Computed values

Task: estimate the PBE0@PBE result for a sheet of Mo2SeS3 in Cm (2 layers).
Answer: calculated minimum direct energy gap 2.535 eV

Task: estimate the GGA-PBE result for a neutral O interstitial defect (O_i) in CrNbC2 in R-3m, #166 (28 atoms/cell).
Answer: largest displacement magnitude among host-lattice atoms 0.325 Å

Q: What does r²SCAN give for NaCl-type cadmium sulfide?
A: The a-axis length is 5.459 Å.
In experiments on CdS (Fm-3m), a = 5.464 Å (powder).

Q: What does GGA-PBEsol give for ScAl2InO6 in R3, #146?
A: The heat of formation is -2.82 eV per atom.

Task: estimate the GGA-PBE result for W at the Ru position (W_Ru) in rutile ruthenium dioxide (1 out of 8).
Answer: near-Fermi-level density of states (DOS, window half-width ≈ 0.4 eV) 0.644 states/eV per atom

Q: What does HSE06@PBE give for the (100) facet of InGaPAs in Pmn21, #31 (film thickness 4.1 Å)?
A: The ionization energy is 5.75 eV.

Task: estimate the r2SCAN+D3(BJ) result for Pt3TeSe5 in P3m1, #156 (remark: doubtful).
Answer: cell parameter along the c axis 15.51 Å

Task: estimate the rev-vdW-DF2 result for a sheet of Ge2SSe in Pmc21, #26 (4L).
Answer: average nearest-neighbor distance 2.488 Å, vertical height h between the lowest and highest atoms 18.80 Å and average layer-to-layer distance 5.391 Å